Within r²SCAN, β-LiAl (space group Fd-3m) (+1.5% biaxial strain in the (110) plane) is found to have a phonon-limited resistivity at 300 K of 38.0 μΩ cm. In the lab, unstrained LiAl (Fd-3m) shows a resistivity of 21 μΩ cm (295 K).